Simulation summary

Task: estimate the r²SCAN result for Al2TeSe (space group #123) (lattice fixed to that of In2TeSe).
Answer: theoretical bandgap 0.00 eV

Task: estimate the PBE0@PBE result for an ultrathin sheet of WMoO4.
Answer: theoretical bandgap 2.57 eV

Task: estimate the rSCAN result for a sheet of NbTe2.
Answer: theoretical bandgap 0.00 eV

Task: estimate the PW91 result for Mo4IrPt3 (space group #25) (-0.75% (001) biaxial strain).
Answer: theoretical bandgap 0.00 eV

Task: estimate the PBEsol result for Ga4PAs2Sb (space group #38) (under uniaxial strain of +2% in the [010] direction, other dimensions fixed).
Answer: theoretical bandgap 0.00 eV

Task: estimate the LDA result for MgZnTe2 (space group P-4m2) (+3% biaxial strain in the (001) plane).
Answer: theoretical bandgap 1.19 eV

Task: estimate the HSE06@PBE result for Ga3P2As (space group C222).
Answer: theoretical bandgap 1.84 eV

Q: What does PBE give for LaNbSe4 (space group P-4m2) (on the lattice of YNbSe4)?
A: The theoretical bandgap is 0.00 eV.

Q: What does HSEsol give for Ga2NAs (space group P3m1)?
A: The theoretical bandgap is 0.00 eV.

Q: What does HSE06 give for GaTaAs2Br2 (space group #6) (pressure: 0.5 GPa)?
A: The theoretical bandgap is 0.73 eV.

Q: What does PBE+D3(BJ) give for As2Se3 (space group R-3m)?
A: The theoretical bandgap is 0.16 eV.
Experimentally, As2Se3 (amorphous) has an optical gap of 1.76 eV (Tauc plot).

Q: What does revPBE give for cubic perovskite CaSnO3 (space group #221)?
A: The theoretical bandgap is 1.17 eV.
In experiments on CaSnO3 (orthorhombic perovskite, Pnma), the band gap is 4.4 eV.

Task: estimate the HSE06@PBE result for MgZnO2 (space group P3m1).
Answer: theoretical bandgap 3.47 eV
Measurements on Mg0.5Zn0.5O (alloy) find a band gap of 4.5 eV (film).

Q: What does mBJ give for ScGaN2 (space group #227)?
A: The theoretical bandgap is 2.36 eV.

Task: estimate the HSE06 result for KLaTi2O6 (space group #225).
Answer: theoretical bandgap 3.27 eV

Task: estimate the r2SCANh result for In2Ga3PAs4 (space group #160).
Answer: theoretical bandgap 0.90 eV

Q: What does r²SCAN give for 1T-PdTe2 (-2% strain applied along the [1-100] axis)?
A: The theoretical bandgap is 0.00 eV.
Experimentally, unstrained PdTe2 (P-3m1) has a band gap of 0 eV (a metal, no gap).

Task: estimate the PBE result for CdMn3Se4 (space group #156) (+0.8% (0001) biaxial strain).
Answer: theoretical bandgap 0.20 eV

Q: What does rev-vdW-DF2 give for Hf2Se3Te (space group #164) (P-3m1-type order, 12% pairs of dissimilar atoms)?
A: The theoretical bandgap is 0.00 eV.

Q: What does B3LYP give for Pb2SeTe (space group #166)?
A: The theoretical bandgap is 1.60 eV.
Experiment gives PbSe0.5Te0.5 (alloy, Fm-3m) a band gap of 0.3 eV (300 K, optical gap).

Q: What does GW (G0W0 from PBE) give for BaPbSn2S4 (space group #12)?
A: The theoretical bandgap is 1.18 eV.

Q: What does GW (G0W0 from PBE) give for GeSiO4 (space group #65) (+1.5% (001) biaxial strain)?
A: The theoretical bandgap is 5.31 eV.

Q: What does GW (G0W0 from PBE) give for vacancy-ordered double perovskite Rb2SnBr6 (space group #225) (+1% (110) biaxial strain)?
A: The theoretical bandgap is 3.32 eV.

Task: estimate the HSE06 result for zinc blende InP.
Answer: theoretical bandgap 1.22 eV
In experiments on it, the band gap is 1.35 eV (sphalerite, at Γ).

Q: What does PBEsol give for YAl3O6 (space group #146)?
A: The theoretical bandgap is 4.99 eV.

Task: estimate the PBE result for CaFeCoBi2 (space group #119).
Answer: theoretical bandgap 0.00 eV

Task: estimate the PBE0 result for K2BiSbTe4 (space group #12).
Answer: theoretical bandgap 1.94 eV

Q: What does PBE0 give for LuIn3O6 (space group #146)?
A: The theoretical bandgap is 3.97 eV.

Q: What does HSEsol give for K2AuSbCl6 (space group Fm-3m)?
A: The theoretical bandgap is 0.85 eV.

Q: What does PBEsol give for Hf2GeSiO8 (space group #82) (-3% strain applied along the [100] axis)?
A: The theoretical bandgap is 4.50 eV.

Task: estimate the r²SCAN result for delta-GaSe (+0.5% strain applied along the [11-20] axis).
Answer: theoretical bandgap 1.38 eV
As measured, GaSe (P63mc) has a band gap of 2.3 eV (film, 3 layers, 77 K, scanning tunnelling spectroscopy).

Q: What does HSE06@PBE give for galena (PbS) (space group #225) (-0.5% (001) biaxial strain)?
A: The theoretical bandgap is 0.82 eV.
As measured, unstrained PbS (NaCl type, Fm-3m) has a band gap of 0.42 eV (300 K, direct).